Experimentally, AuVS2 (P63/mmc) has a volume of 16.49 Å³/atom (diffraction). At the DFT-LDA level, AuVS₂ (R3̄m) shows a mean atomic volume of 16 Å³ per atom. At the DFT (PBEsol) level, MgAu₂SnSe₃Te (Cm) (remark: without LO-TO splitting) shows a highest phonon wavenumber at q = 0 (without LO–TO splitting) of 281 cm⁻¹. At the r2SCAN meta-GGA level, Ca₃MgTe₄ (Pm3̄m) shows a m_e* of 0.17 m₀. According to r2SCAN meta-GGA, Hf₂CSe (R3̄m) has a cell length a of 3.453 Å, a c of 18.69 Å, a ρ_calc of 11.57 g/cm³ and a mean distance to the closest neighbouring atom of 2.425 Å. At the DFT (PBEsol) level, B₆Sb₅P (P31m) (remark: without LO-TO splitting) shows a highest phonon wavenumber at q = 0 (without LO–TO splitting) of 695 cm⁻¹. According to DFT (PBEsol), Sc₃Ru₂Cu (P4/mmm) has a basal-plane ρλ of 12.29 10⁻¹⁶ Ω m², a product of resistivity and electron mean free path along the c direction of 10.25 10⁻¹⁶ Ω m², a ν_H of 0.310, a longitudinal wave speed c_L in a polycrystal of 5.478 km/s, a polycrystalline shear wave velocity of 2.873 km/s and a Debye temperature (elastic) of 378.8 K. According to MS2, AlBNAs (R3m) ((112̄0) biaxial strain, ε = -2%) has a mean atomic volume of 12 Å³ per atom. Experiment gives unstrained Si3N4 (Fd-3m) a band gap of 4.85 eV (powder, soft X-ray emission and absorption). According to HSE06 hybrid DFT, beta-Si₃N₄ (biaxially strained by +1.5% in the (0001) plane, cell otherwise fixed) has a computed E_g (direct) of 6.040 eV. According to N12-SX, Ni₆TaSb (Cmmm) has a DOS near E_F (about ±0.2 eV) of 0.323 states/eV per atom. According to HSE12, ZnHg₄S₂Te₃ (R3m) has a computed E_gap of 0.0 eV. At the DFT (PBEsol) level, LiIn5 (P4/mmm) shows a minimum optical phonon frequency ω_min at the Γ point (imaginary modes negative) of 18.38 cm⁻¹. According to HSE06 hybrid DFT, Y₂NS (P6₃/mmc) has a DOS near E_F (about ±0.2 eV) of 0.310 states/eV per atom.